crystal & symmetry & case & method & V/N [A^3/atom] & measured \\
\hline
GeSi5 & P3m1 & +2.25% biaxial strain in the (0001) plane & LDA & 20.9 & - \\
hexagonal InN & - & -0.75% biaxial strain in the (0001) plane & PET-OMAD-S (machine-learned potential) & 15.4 & unstrained InN (P63mc): volume 15.39 Å³/atom (diffraction) \\
VMoGeSi3 & Amm2 & - & r²SCAN & 13.4 & - \\
Se4 Ti1 Zr1 & Cmmm & - & MACE-MPA-0 (machine-learned potential) & 25.3 & Se4 Ti1 Zr1 (P2/m): volume 23.13 Å³/atom (diffraction) \\
Cl1 La1 Te1 & P4/nmm & - & SCAN & 28.7 & - \\
L12 PtAu$_{3}$ & Pm$\bar{3}$m & - & GGA-PBE & 17.5 & - \\
Br1 Cl2 La1 & Pm & - & SevenNet-0 (machine-learned potential) & 29.0 & - \\
B6 N5 P1 & Cm & - & SevenNet-l3i5 (machine-learned potential) & 6.7 & - \\
Ge7 Mo4 Si1 & Pm & +1% biaxial strain in the (001) plane & GGA-PBE & 16.1 & - \\
Al1 Ba4 Fe1 Nb2 O12 & Amm2 & +1.5% uniaxial strain along [010] & CHGNet 0.3.0 (machine-learned potential) & 13.8 & - \\
Li1 Mn2 O4 Sc1 & Pmmm & - & GGA-PBE & 10.5 & - \\
beta-Si$_{3}$N$_{4}$ & - & started as P63 & PBE+D3 & 10.5 & volume 10.39 Å³/atom (150 K, diffraction) \\
Li1 O2 W1 & R$\bar{3}$m & - & GGA-PBEsol & 8.9 & - \\
O4 Si1 Te1 & Cmmm & - & GGA-PBEsol & 11.0 & - \\
Al1 C1 Mo1 & P31m & - & PET-MAD-S 1.6 (machine-learned potential) & 12.0 & - \\
C2 Si1 Ta1 & P3m1 & - & GGA-PBE & 12.4 & - \\